Formula, Space group, Case, experimental value, Functional, Remark, Result
Y2GaP, C2/m, -, -, N12, -, V/N 22.9 Å³/atom
TaRhNiCu, I-4m2, -, -, GGA-PBEsol, -, "elastic modulus C13 206.9 GPa; elastic modulus C33 346.9 GPa; elastic modulus C44 119.6 GPa; directionally averaged bare plasma frequency 4.734 eV; Drude ħω_p (ab-plane component) 4.149 eV; ħω_p,c 5.728 eV"
LaHSe2, P21/m, on the lattice of LaHS2, -, r²SCAN, -, mean nearest-neighbour (NN) spacing 2.168 Å; mean first-shell distance ⟨R⟩ for the Se site 2.625 Å
Pt6SiGe3, C2/m, +1.6% uniaxial strain along [100], -, HSE, -, "average DOS within approximately ±0.2 eV of the Fermi level 0.298 states/eV per atom; ΔE vs. the undeformed cell 1.704 meV/atom; σ (uniaxial, tension positive) 2.186 GPa"
LuIn2GaO6, P-6m2, -, -, r²SCAN, -, E_f -2.30 eV/atom
V2AgGa, P4/mmm, -, -, PBEsol+DMFT, -, largest local d moment surviving at long times in the paramagnet 0.579 μB; largest equal-time local magnetic moment of any d shell 2.018 μB; quasiparticle mass renormalization 1.607
AgIn2NiBiSb, C2, under an applied pressure of 4 GPa, -, HSE, -, V/N 20.9 Å³/atom
TiNb2RuN2, Imm2, in the TiMo2RuN2 lattice, -, HISS, -, average DOS within approximately ±0.2 eV of the Fermi level 0.275 states/eV per atom
MgGeN2, I-42d, at 9 GPa, "MgGeN2 (Pna21): band gap 4.28 eV (film, optical transmittance)", RS-DDH, -, theoretical minimum direct band gap 4.667 eV
BeMg2ZnS4, P-42m, -, -, HSE06+BSE, -, refractive index n at 589 nm with electron-hole interaction 2.363
Ba4SiGeS4Se4, Pm, -0.75% uniaxial deformation along [010], -, r2SCAN+D3(BJ)-ATM, -, theoretical minimum direct band gap 2.581 eV
Ir3NiSi2, P-4m2, -, -, GGA-PBEsol, -, bulk modulus K 251 GPa
HfNb2N, P4/nmm, -, -, PET-OMat-S (machine-learned potential), without LO-TO splitting, highest phonon wavenumber at q = 0 (without LO–TO splitting) 518 cm⁻¹
ordered Ge0.4Sn0.6, R3m, +3% biaxial strain parallel to (0001), -, HSE, -, V/N 31.4 Å³/atom
Sc2SbSe, P4/mmm, -, -, HSE, -, average DOS within approximately ±0.2 eV of the Fermi level 0.314 states/eV per atom; mean magnitude of the group velocity on the Fermi surface 7.721 10⁵ m/s
MgSnHg2S4, I-42m, -, -, GGA-PBEsol, doubtful, electron band mass 0.52 mₑ
Ti6RhNi, Pm-3, -, -, r²SCAN, -, V/N 15.2 Å³/atom
TaZrN2, Pmc2_1, -, -, PET-OMAD-S (machine-learned potential), -, E_f -1.19 eV/atom
GaCl2I, C2/m, under an applied pressure of 4.5 GPa, -, optPBE-vdW, -, theoretical bandgap 2.59 eV
SrAuZn2Sn, I4mm, -, -, GGA-PBEsol, -, E_f -0.45 eV/atom
GaSb2O4Br, P4/mmm, in the InSb2O4Br lattice, -, GGA-PBEsol, -, median optical transition energy 5.236 eV
YCo3NiSn, P2/m, -, -, GGA-PBEsol, -, E_f -0.21 eV/atom
Pb2InO3F, P4/nmm, -, -, GGA-PBEsol, -, V/N 15.9 Å³/atom
Mg2TaN3, C2/c, -, -, r²SCAN, without LO-TO splitting, highest phonon wavenumber at q = 0 (without LO–TO splitting) 813 cm⁻¹